Simulation summary

| compound | space group | system | method | remark | result | experiment |
|---|---|---|---|---|---|---|
| (110)-oriented HfIrCoIn surface | F-43m | 6.7 Å thick | DFT (r2SCAN) | - | N(E) within ~0.2 eV of E<sub>F</sub> 0.540 states/eV per atom; spin polarization near E<sub>F</sub> -12.97 %; maximum local spin moment 1.373 μ_B | - |
| ordered ZrS<sub>1.75</sub>Se<sub>0.25</sub> | Cm | ultrathin sheet, 1 ML | DFT (r2SCAN) | - | E<sub>vac</sub> − E<sub>CBM</sub> 5.27 eV | - |
| In<sub>2</sub>GaAl<sub>3</sub>Sb<sub>6</sub> | Pmm2 | - | DFT (PBEsol) | - | calculated largest spacing between adjacent energy levels near the Fermi level 0.425 eV; calculated energy gap between occupied and unoccupied states 0.425 eV | - |
| NiCu<sub>2</sub>Si | I-4m2 | neutral point defect V<sub>Ni</sub>, vs. pure elements, 32 atoms/cell | DFT-LDA | doubtful: it includes the strain energy of another functional's geometry | formation enthalpy 1.22 eV | - |
| Sr2In | I4/mmm | neutral Sr vacancy, 27-atom cell, In-rich | PET-MAD-S 1.6 (machine-learned potential) | - | formation enthalpy 1.06 eV | - |
| Ge3AsP2 | C2/m | sheet, 2 layers | rVV10 | - | E<sub>vac</sub> − E<sub>CBM</sub> 4.29 eV | - |
| NbMoWSSe5 | Cm | - | r2SCAN+D3(BJ) | - | crystallographic density D<sub>x</sub> 7.212 g/cm^3; mean nearest-neighbour distance 2.495 Å; lattice constant a 17.38 Å; lattice constant b 3.342 Å; c-axis length 6.620 Å; conventional unit cell angle β 106.7 degrees | - |
| La<sub>4</sub>Ti<sub>3</sub>O<sub>12</sub> | R-3 | - | r2SCANh | - | calculated largest spacing between adjacent energy levels near the Fermi level 4.316 eV; calculated energy gap between occupied and unoccupied states 4.316 eV | band gap 3.9 eV (powder, diffuse reflectance) |